Calculated properties

PBEsol predicts that antiperovskite Lu3AlC has a volume of 20.6 Å³ per atom.
PBEsol gives the Mn-Pd-Co compound MnPd2Co [I4/mmm] a volume of 13.3 Å³ per atom.
PET-OMat-S (machine-learned potential) gives C40 tungsten silicide (uniaxial strain ε = -1% along [0001]) a volume of 13.6 Å³ per atom. Measurements on unstrained WSi2 (I4/mmm) find a volume of 13.48 Å³/atom (diffraction).
PBEsol predicts that Hg3SeTe2 [Cm] (Imm2 order) has a volume of 32.7 Å³ per atom.